DFT results

| Crystal | Space group | Theory | Result | observed |
|---|---|---|---|---|
| Sr2TiMoO6 | I4/m | r2SCAN+U | density ρ 5.57 g/cc | - |
| Li$_{2}$SnS$_{3}$ | C2/c | an optimally tuned hybrid with spin-orbit coupling | computed bandgap 2.75 eV | band gap 2.38 eV |
| ScZr$_{2}$Si$_{6}$ | Cmcm | r2SCAN | density ρ 4.35 g/cc; decomposition energy (negative if stable) 11 meV/atom; cohesion energy 5.44 eV/atom; density of states at the Fermi energy 0.24 per eV per atom | - |
| HgBe$_{2}$O$_{3}$ | Cmmm | r2SCAN | r2SCAN electronic dielectric constant 4.23 | - |